Simulation summary

LaBiTe3 (space group R3m) by r2SCAN+rVV10 → crystal density 6.56 g/cm^3, energy above the lowest-energy combination of other phases 92 meV atom⁻¹, atomization energy per atom 3.84 eV per atom
InMoF6 (space group Imma) by r²SCAN → bulk modulus of elasticity 42 GPa, elastic shear modulus 22 GPa, Young modulus 56 GPa
CaU2N4 (space group P4/mmm) by r²SCAN → crystal density 8.99 g/cm^3, atomization energy per atom 5.74 eV per atom
Mn2Be4As2Te3 (space group I-4m2) by r²SCAN → maximum local magnetic moment 3.89 Bohr magnetons, μ0M 0.00 T, FM stabilisation energy against the most favourable competing order -471 meV per magnetic atom
Mn2Ni3Ge3 (space group P63/mcm) by PBEsol → crystal density 7.97 g/cm^3, DOS(EF) 0.69 per eV per atom
stannite copper cobalt tin sulphide by r²SCAN → elastic shear modulus 32 GPa, Young modulus 86 GPa; vs expt.: Young's modulus 58.9 GPa (polycrystal, 97% dense, from ultrasonic speeds of sound)
PtCuAl3 (space group P3m1) by r2SCAN+rVV10 → volume per atom 15.3 Å³ per atom
NiBO3 (space group R-3c) by r2SCAN+rVV10 → crystal density 4.78 g/cm^3, atomization energy per atom 5.78 eV per atom
MoSi2O5(PO4) (space group Ccc2) by r2SCAN+U → volume per atom 12.9 Å³ per atom
Th2SbTe4 (space group P42/nmc) by r2SCAN+rVV10 → volume per atom 30.5 Å³ per atom
LuTa2B4 (space group Immm) by PBE → crystal density 12.38 g/cm^3, energy above the lowest-energy combination of other phases 17 meV atom⁻¹, atomization energy per atom 7.24 eV per atom, DOS(EF) 0.21 per eV per atom
Sn5N2Se10 (space group I-4) by HSE06 under pressure (with r2SCAN's cells and pressures) → derivative of the minimum direct HSE06 bandgap with respect to ln V 1.25 eV
HfMo2 (space group Fd-3m) by PBE → net magnetic moment μ 0.00 μ_B/atom
LuNi2O4 (space group I41/a) by r²SCAN → ΔEf -2.10 eV per atom
Rb2LiVO4 (space group Cmc21) by r²SCAN → net magnetic moment μ 0.00 μ_B/atom
BaYCu2Ge2 (space group P-3m1), element: H by r²SCAN → average binding energy Eb of the hydrogen filling the structure 0.06 eV